DFT results

crystal	symmetry	case	functional	result	lab value
Fe₃Ge	Fm3̄m, no. 225	+1.2% uniaxial strain parallel to [111]	optB88-vdW	volume 12 Å³ per atom	unstrained Fe3Ge (P63/mmc): volume 12.21 Å³/atom (diffraction)
Pt3Cd	Pm-3m	on the lattice of Pt3Ag	MACE-MPA-0 (machine-learned potential)	lowest optical phonon at the zone centre (negative if imaginary) 103.1 cm⁻¹	-
ordered In₀.₅Al₀.₅N	P3m1, no. 156	+0.8% uniaxial strain parallel to [11̄00]	r2SCAN	volume 13 Å³ per atom	-
CoYSi	P4/nmm, no. 129	-	r2SCAN	volume 17 Å³ per atom	-